[r2SCAN+rVV10] SrSnBrF3 (No. 129): volume per atom = 20.2 Å³/atom
[r2SCAN+rVV10] BaBiCl (I4/mmm): volume per atom = 32.9 Å³/atom
[r²SCAN] Sr3ClF5 (No. 38): volume per atom = 16.2 Å³/atom
[r2SCAN+rVV10] ordered SnTe0.5Se1.5 (No. 164): volume per atom = 28.0 Å³/atom
[r²SCAN] Li2NbSbO6 (P-1): volume per atom = 11.6 Å³/atom
[r²SCAN] KSrTaO4 (No. 129): volume per atom = 14.9 Å³/atom
[r²SCAN] CaOsSi (P4/nmm): volume per atom = 20.2 Å³/atom
[r²SCAN] KTe2O6 (C2/m): volume per atom = 14.6 Å³/atom; vs experiment: volume 14.34 Å³/atom (diffraction)
[r2SCAN+rVV10] K2NiF4-type Rb2MgF4 (No. 139): volume per atom = 15.8 Å³/atom
[r²SCAN] Li2SrPb (No. 225): volume per atom = 23.8 Å³/atom
[HSE] Li3CaNbO5 (No. 1): volume per atom = 11.1 Å³/atom
[r²SCAN] ZnGa4As4Te (No. 44): volume per atom = 23.8 Å³/atom